CoPdAu2Sn4 (C2/m) by MACE-MPA-0 (machine-learned potential) => lowest optical phonon at the zone centre (negative if imaginary) 49.42 cm⁻¹
Ti3V (Cmcm), (010) surface, 8.4 Å film by MEAM (force field) => surface energy 2.44 J/m2
monoclinic Cu2SiS3, In_{Si} defect, 1 in every 6 substituted by DFT-HSE06 => calculated widest gap near the Fermi level 2.208 eV, calculated gap between filled and empty levels 0.000 eV [experimental value: undoped Cu2SiS3 (Cc): band gap 2.56 eV (powder)]
rhombohedral La2Sc (R32), (10-10) surface, 7.1 Å thick layer by DFT-HSE06 (remark: doubtful: it includes the strain energy of another functional's geometry) => surface energy 0.82 J/m2
trigonal Pd2Si (palladium silicide) (P31m), Li_{Si} defect (site 2 of 2), 1 in every 9 substituted by DFT-r2SCAN (remark: doubtful) => substitution energy 0.78 eV
monoclinic Ag4In5 (C2/m), (100) surface, 15.0 Å thick layer by DFT-r2SCAN => work function 4.15 eV
monoclinic HfZr2Cr2N5 (C2/m), Va_{N} (q = 0) defect (next to 2 Cr, 1 Hf and 3 Zr), 30-atom simulation cell by PBEsol+DMFT => largest lasting moment of a d shell in the paramagnet 2.757 μB, largest instantaneous moment of a d shell 3.135 μB
orthorhombic Al4NPAs2 (Pmm2) by DFT-PBEsol => density of states within about 0.4 eV of the Fermi level 0.055 states/eV per atom
gray tin (tin) by OFR2 => density of states within about 0.4 eV of the Fermi level 0.077 states/eV per atom
triclinic YMnGeO5 (P-1), Al_{Ge} defect, 1 in every 4 substituted by DFT-PBEsol => substitution energy -3.05 eV
trigonal Mn2FeC6N6 (P-31m), Va_{Mn} (q = 0) defect, 30-atom simulation cell by DFT-r2SCAN => net spin moment of the cell 3.003 μB, largest spin moment on one atom 4.432 μB
cubic V2MoCr (Fm-3m), (110) surface, 12.6 Å thick layer by DFT-HSE06 => density of states within about 0.2 eV of the Fermi level 0.764 states/eV per atom
monoclinic RbTl2InBr4 (P2/m), Pb_{Tl} defect (site 1 of 2), 1 in every 8 substituted by SCAN+rVV10 (remark: doubtful: it includes the strain energy of another functional's geometry) => substitution energy 1.54 eV
hexagonal LaNiGe (P63/mmc) by PET-OMat-S (machine-learned potential) => formation energy -0.72 eV/atom
Pt3Cu, (110) film, about 10 Å thick ({100} on the underlying cubic axes), with Pd for the outermost Pt by DFT-PBEsol => mean distance to the nearest neighbour 2.613 Å, height between the outermost atoms 7.702 Å, distance from a replaced site to the nearest atom of the rest of the film 2.606 Å
orthorhombic InGa2As2Sb (Imm2), (100) surface, 8.4 Å thick layer by DFT-r2SCAN => surface energy 0.52 J/m2
rhombohedral ordered InAs0.2Sb0.8 (R-3m), (11-20) surface, 8.4 Å thick layer by rev-vdW-DF2 => density of states within about 0.2 eV of the Fermi level 0.600 states/eV per atom
orthorhombic MoPAs (Cmc21), (010) surface, 5.7 Å thick layer by DFT-PBEsol => density of states within about 0.2 eV of the Fermi level 0.750 states/eV per atom
tetragonal Co2Pt3 (I4/mmm), Fe_{Co} defect, 1 in every 10 substituted by DFT-PBEsol => density of states within about 0.4 eV of the Fermi level 1.056 states/eV per atom, spin polarisation near the Fermi level -45.15 %, net spin moment of the cell 25.77 μB, largest spin moment on one atom 3.032 μB
tetragonal WNi3Zn2 (P4/mmm), (110) surface, 3.8 Å thick layer by DFT-PBEsol => density of states within about 0.2 eV of the Fermi level 0.841 states/eV per atom
LaMnF5 (C2/c), Fe substituting for Mn, 1 in 4 by PBEsol+U (remark: not the ground state) => net spin moment of the cell 19 μB, largest spin moment on one atom 4.696 μB
WCr, (001) surface slab, film thickness ~13 Å, {110}-oriented with respect to the parent cubic axes, Mn in place of the outermost Cr by DFT-r2SCAN (remark: doubtful) => density of states within about 0.2 eV of the Fermi level 0.550 states/eV per atom, spin polarisation near the Fermi level -8.38 %, largest spin moment on one atom 2.352 μB
RuRhAlSi (F-43m), (110) surface, 10.4 Å film by DFT-r2SCAN => density of states within about 0.2 eV of the Fermi level 0.351 states/eV per atom
monoclinic Li2HgHF6 (C2/m) by DFT-r2SCAN => lattice constant a 5.583 Å, lattice constant b 8.557 Å, lattice constant c 4.503 Å, density 5.116 g/cm³, mean distance to the nearest neighbour 1.736 Å, β of the conventional cell 96.10 °
tetragonal U2Ir2Sn (P4/mbm), (100) surface, 3.8 Å thick layer by BEEF-vdW (remark: doubtful: it includes the strain energy of another functional's geometry) => surface energy 1.60 J/m2
L12-ordered CoPt3, Nb_{Co} defect, 11.1% Nb doping by DFT-r2SCAN => density of states within about 0.4 eV of the Fermi level 0.778 states/eV per atom, spin polarisation near the Fermi level -14.33 %, net spin moment of the cell 24.07 μB, largest spin moment on one atom 2.255 μB
Ti3Rh (Cmcm), (001) surface, 17.5 Å film by DFT-r2SCAN => surface energy 2.18 J/m2
CrB-type niobium monoboride, Mg_{Nb} defect, 1 in every 14 substituted by DFT-r2SCAN => substitution energy 2.53 eV
orthorhombic Na2MnBr2Cl2 (Pmm2) by DFT-PBEsol => transverse speed of sound in a polycrystal 1.860 km/s, elastic Debye temperature 207.2 K
La4GePTe2 (P2/m), Br substituting for P, 1 in 4 by DFT-r2SCAN => density of states within about 0.4 eV of the Fermi level 0.380 states/eV per atom
Fe6CoNi5Pt2 (Amm2) by DFT-PBEsol => density 11.02 g/cm³, mean distance to the nearest neighbour 2.424 Å, lattice constant a 4.044 Å, lattice constant b 4.044 Å, lattice constant c 19.86 Å, mean distance from Co to its 8 nearest neighbours 2.428 Å
hexagonal LiNbO2 (lithium niobite) (P63/mmc), Au_{Nb} defect, 1 in every 8 substituted by DFT-r2SCAN => net spin moment of the cell 2 μB, largest spin moment on one atom 0.332 μB